First-principles data

Formula & Space group & System & Functional & Remark & Result & measured \\
\hline
AgBiF4 & Cmmm & - & GW (G₀W₀@PBE) & - & computed smallest direct gap 4.085 eV & - \\
orthorhombic AuYLiP2 & Pmmm & - & PBEsol & - & electronic DOS in a window of about ±0.2 eV centered on the Fermi energy 0.433 states/eV per atom & - \\
TiNbAl6 & P4/mmm & - & r2SCAN & - & total DOS at the Fermi energy 0.258 states/eV per atom & - \\
monoclinic RuMnP2 & P21/m & - & PBEsol & - & unit cell dimension a 5.441 Å; b lattice parameter 2.954 Å; lattice constant c 6.029 Å; calculated density 7.472 g/cc; mean distance to the closest neighbouring atom 2.281 Å; ∠(a, c) of the conventional cell 90.74 deg & - \\
α-BiF3 & - & - & WC & - & ΔH_f -2.33 eV atom⁻¹ & formation enthalpy = -910.4 kJ/mol (cubic, 298 K) \\
cubic BiSnBaNaO6 & F-43m & - & AM05 & doubtful & electronic DOS in a window of about ±0.2 eV centered on the Fermi energy 0.136 states/eV per atom & - \\
Ca2ZnN2 & I4/mmm & -2.4% uniaxial strain along [110] & PBE & - & average volume per atom 16.0 Å³/atom & unstrained Ca2ZnN2 (I4/mmm): volume = 16.26 Å³/atom (diffraction) \\
rhombohedral SnIn3Pt2 & R3m & - & LDA & - & electronic DOS in a window of about ±0.2 eV centered on the Fermi energy 0.401 states/eV per atom & - \\
FeS & P-62c & - & rev-vdW-DF2 & - & electronic DOS in a window of about ±0.4 eV centered on the Fermi energy 1.025 states/eV per atom; spin polarization around the Fermi energy -26.15 %; highest spin moment of any atom 0.664 μB; energy difference ΔE with respect to the P63/mmc phase -10.81 meV atom⁻¹ & FeS (hexagonal): ordered moment = 4 μB (for Fe, neutron diffraction) \\
trigonal ordered In0.25Ga0.75Te0.25Se0.75 & P3m1 & [1-100], [11-20] shear strain component = +1.2% & PBE+D3(BJ) & - & lowest optical-branch frequency at the BZ center (negative for an imaginary mode) 19.37 1/cm & - \\
orthorhombic NaIO2F2 & Cmcm & (010) plane strained biaxially by +2.4% & PBEsol & - & E_strain 3.680 meV atom⁻¹; average in-plane stress (σ_xx + σ_yy)/2 (tensile > 0) 1.846 GPa & - \\
Al2SeS & P-6m2 & +4.5% biaxial strain in the (0001) plane & r2SCAN+D4 & doubtful & electron effective mass m* 0.64 mₑ & - \\
tetragonal MgNaKF4 & I4mm & (001) plane strained biaxially by -1.2% & SevenNet-l3i5 (machine-learned potential) & - & E_strain 1.371 meV atom⁻¹; average in-plane stress (σ_xx + σ_yy)/2 (tensile > 0) -1.308 GPa & - \\
MgZnO2 & P3m1 & - & r2SCAN & - & average volume per atom 11.8 Å³/atom & - \\
monoclinic Tl6AsSbO6 & Cm & - & PBE & - & average volume per atom 23.3 Å³/atom & - \\
MgBi2SnO6 & Cm & at 2.5 GPa & HSE06 & doubtful: the step to a band edge, which was taken from another method's bands, may not hold here & computed smallest direct gap 4.321 eV & - \\
rhombohedral TiBiO3 & R-3c & - & SevenNet-l3i5 (machine-learned potential) & - & lowest optical-branch frequency at the BZ center (negative for an imaginary mode) -103.2 1/cm & - \\
monoclinic ordered Hf0.25Ti0.75N & C2/m & (100) in-plane biaxial strain of -3%, no out-of-plane cell relaxation & r2SCAN & - & mean distance to the closest neighbouring atom 2.081 Å; smallest first-neighbour distance of nitrogen 2.056 Å; first-shell N bond distance (max.) 2.158 Å & - \\
monoclinic VInO4 & C2/m & - & LDA+U & - & computed smallest direct gap 2.984 eV & - \\
fcc Ca & - & - & LDA & - & electronic DOS in a window of about ±0.2 eV centered on the Fermi energy 1.196 states/eV per atom; mean magnitude of the group velocity on the Fermi surface 3.418 10⁵ m/s; direction-averaged Drude plasma frequency 3.547 eV; mean ρ_0 × λ over crystal directions 12.30 10⁻¹⁶ Ω m² & - \\
PbFCl-type BiOBr & - & - & LDA & - & hole effective mass (harmonic mean over directions) 0.898 mₑ & - \\
tetragonal ordered Hf0.25Zr0.75O2 & P4/mmm & 2.5 GPa & PBEsol & - & unit cell dimension a 3.563 Å; lattice constant c 10.08 Å; calculated density 7.527 g/cc; mean distance to the closest neighbouring atom 2.180 Å; smallest first-neighbour distance of oxygen 2.174 Å; first-shell O bond distance (max.) 2.186 Å & - \\
HfCoNiSi2 & C2 & - & r2SCAN & - & electronic DOS in a window of about ±0.4 eV centered on the Fermi energy 0.557 states/eV per atom & - \\
monoclinic Sn4AgAu2Co & P2/m & ε_[010] = -0.5%, uniaxial & MACE-MPA-0 (machine-learned potential) & - & average volume per atom 21.9 Å³/atom & - \\
Se & P3121 & at 1 GPa & LDA & - & computed smallest direct gap 0.255 eV & Se (P3221) at ambient pressure: smallest direct gap = 1.95 eV (at an unstated temperature) \\
InSc2BN4 & Cm & -1.5% biaxial strain in the (010) plane & PBEsol & - & unit cell dimension a 11.23 Å; b lattice parameter 3.509 Å; lattice constant c 5.651 Å; calculated density 4.610 g/cc; mean distance to the closest neighbouring atom 1.826 Å; smallest first-neighbour distance of scandium 2.018 Å & - \\
ZnSe & - & ε_[111] = +2%, uniaxial & PBEsol & - & lowest optical-branch frequency at the BZ center (negative for an imaginary mode) 202.8 1/cm & - \\
orthorhombic SnPbTl2ICl5 & Pmmm & - & PET-MAD-S 1.6+D3(BJ) (machine-learned potential) & without LO-TO splitting & highest optical phonon frequency at Γ 274 1/cm & - \\
AlAs & - & with the lattice vectors of AlP & PBE & without LO-TO splitting & highest optical phonon frequency at Γ 395 1/cm & unstrained AlAs (zinc blende, F-43m): highest zone-centre phonon = 363 cm⁻¹ (Raman) \\
trigonal W5TaN6 & P3m1 & - & SCAN & - & computed band gap 0.00 eV & - \\
NbMo3N4 & P-6m2 & +0.5% biaxial strain in the (0001) plane & PET-OMat-S (machine-learned potential) & - & E_strain 0.944 meV atom⁻¹; average in-plane stress (σ_xx + σ_yy)/2 (tensile > 0) 2.898 GPa & - \\
MgTiO3 & C2/m & +4.5% biaxial strain in the (001) plane, other dimensions held & HSE06 & - & computed smallest direct gap 4.566 eV & unstrained MgTiO3 (R-3): band gap = 3.7 eV (298 K) \\